Calculated properties

Experimentally, CaSnSiO5 (C2/c) has a volume of 12.13 Å³/atom (300 K, diffraction). Calculations on CaSnSiO5 (space group C2/c) with optB86b-vdW yield a volume of 12 Å³/atom.